crystal, symmetry, method, shear modulus [GPa], modulus of elasticity [GPa], experiment
monoclinic AlNOF₄, "Pc, no. 7", r²SCAN+rVV10, 30, 75, -
rhombohedral BeW₆O₁₂, "R3̄, no. 148", DFT (r2SCAN), 90, 225, -
CsFe2As2, I4/mmm, DFT (r2SCAN), 25, 60, -
rhombohedral CaVO₂, "R3̄m, no. 166", DFT (r2SCAN), 97, 241, -
monoclinic SrSeF, "C2/m, no. 12", r²SCAN+U, 23, 58, -
monoclinic W₃TeSe₄S, "Cm, no. 8", r²SCAN+rVV10, 33, 81, -
monoclinic Mg₂ZrAlB₈, "Pm, no. 6", DFT (r2SCAN), 153, 360, -
orthorhombic SiS, "Cmc2₁, no. 36", r²SCAN+D4, 21, 52, -
LiFeTi2O6, R3, r²SCAN+U, 84, 216, -
monoclinic Tm₁₁S₁₅, "C2/m, no. 12", DFT (r2SCAN), 43, 105, -
AgCuO2, P63/mmc, r²SCAN+U, 40, 111, -
cubic TlSbSe₂, "Fd3̄m, no. 227", r²SCAN+rVV10, 25, 64, -
rhombohedral Lu₃BN, "R3̄m, no. 166", DFT (r2SCAN), 61, 152, -
hexagonal Y₂O₂Se, "P6₃/mmc, no. 194", r²SCAN+rVV10, 67, 169, -
rhombohedral GeSe, "R3̄m, no. 166", r²SCAN+rVV10, 14, 36, -
hexagonal SrIn₂P₂, "P6₃/mmc, no. 194", r²SCAN+rVV10, 38, 94, -
trigonal ordered W₀.₇₅Mo₀.₂₅BSe₂.₇₅S₀.₂₅, "P3̄m1, no. 164", r²SCAN+rVV10, 30, 75, -
TaSi2, Fddd, DFT (r2SCAN), 127, 307, "TaSi2 (P6222): Young's modulus = 357 GPa; TaSi2 (P6422): shear modulus = 151 GPa (295 K, resonant ultrasound spectroscopy)"
rhombohedral FeF3, R-3c, r²SCAN+U, 37, 74, -
trigonal LuInN₂, "P3m1, no. 156", DFT (r2SCAN), 59, 156, -
hexagonal ordered Ga₀.₅Al₀.₅Si₂As, "P6₃mc, no. 186", r²SCAN+rVV10, 55, 136, -
tetragonal Co₂VO₄, "P4₁, no. 76", r²SCAN+U, 62, 168, -
rhombohedral Pt₂Se₃, "R3̄m, no. 166", r²SCAN+rVV10, 34, 86, -
triclinic MgNiP₂O₇, "P1, no. 1", r²SCAN+U, 62, 159, -
cubic RbBa₃Ca₁₂Nb₁₆O₄₈, "Fm3̄, no. 202", DFT (r2SCAN), 89, 229, -
orthorhombic Ge₆S₇, "Cmcm, no. 63", r²SCAN+D4, 16, 40, -
hexagonal NbRuSi, "P6̄2m, no. 189", DFT (r2SCAN), 111, 289, -
Sr3Nb4O8Te, P21/m, DFT-PBEsol, 56, 145, -
orthorhombic Na₃Au₂InO₄, "I222, no. 23", DFT (r2SCAN), 19, 49, -
triclinic Mo₃AlGe₃Si₂, "P1, no. 1", DFT (r2SCAN), 142, 341, -
tetragonal Sr₂TaO₄, "I4/mmm, no. 139", DFT (r2SCAN), 67, 174, -
cubic Li₅Mn₃As₄, "P4̄3m, no. 215", DFT (r2SCAN), 30, 75, -